Simulation summary

LaRhGe2 in Cmcm by the RPA on the bulk modulus (on r2SCAN's orbitals) -> random phase approximation (RPA) bulk modulus B 112.6 GPa
rhombohedral CdInSbTe in R3m, #160 by the RPA on the bulk modulus (on r2SCAN's orbitals) -> random phase approximation (RPA) bulk modulus B 50.5 GPa
ZrCo2Si2 in I4/mmm by the RPA on the bulk modulus (on r2SCAN's orbitals) -> random phase approximation (RPA) bulk modulus B 186 GPa
orthorhombic K₂Ag₂HfTe₄ in C222, #21 by the RPA on the bulk modulus (on r2SCAN's orbitals) -> random phase approximation (RPA) bulk modulus B 22.1 GPa
CaPt2In7 in I4/mmm by the RPA on the bulk modulus (on r2SCAN's orbitals) -> random phase approximation (RPA) bulk modulus B 74.6 GPa
TaPt8 in I4/mmm by the RPA on the bulk modulus (on r2SCAN's orbitals) -> random phase approximation (RPA) bulk modulus B 281 GPa
C14 zirconium dialuminide by the RPA on the bulk modulus (on r2SCAN's orbitals) -> random phase approximation (RPA) bulk modulus B 115 GPa
double perovskite LiLa₂SbO₆ by the RPA on the bulk modulus (on r2SCAN's orbitals) -> random phase approximation (RPA) bulk modulus B 100.2 GPa
monoclinic MgIn₂Te₂Se₂ in C2, #5 by the RPA on the bulk modulus (on r2SCAN's orbitals) -> random phase approximation (RPA) bulk modulus B 30 GPa
orthorhombic Sc₃TiN₄ in Cmmm, #65 by the RPA on the bulk modulus (on r2SCAN's orbitals) -> random phase approximation (RPA) bulk modulus B 230 GPa
tetragonal Ra₅Sb₂O₂ in P4/mmm, #123 by the RPA on the bulk modulus (on r2SCAN's orbitals) -> random phase approximation (RPA) bulk modulus B 38.5 GPa
hexagonal Al₄SiC₄ in P6₃mc, #186 by the RPA on the bulk modulus (on r2SCAN's orbitals) -> random phase approximation (RPA) bulk modulus B 175 GPa [lab value: bulk modulus 182 GPa (powder, 295 K, energy-dispersive synchrotron X-ray diffraction to 6 GPa)]
tetragonal ScPd₆Bi in P4/mmm, #123 by the RPA on the bulk modulus (on r2SCAN's orbitals) -> random phase approximation (RPA) bulk modulus B 158.9 GPa
tetragonal Ra₄Hf₃O₁₀ in I4/mmm, #139 by the RPA on the bulk modulus (on r2SCAN's orbitals) -> random phase approximation (RPA) bulk modulus B 130.9 GPa
La2NiCu3 in Pmm2 by the RPA on the bulk modulus (on r2SCAN's orbitals) -> random phase approximation (RPA) bulk modulus B 75 GPa
Hf2ZrSi2 in P4/mbm by the RPA on the bulk modulus (on r2SCAN's orbitals) -> random phase approximation (RPA) bulk modulus B 145.6 GPa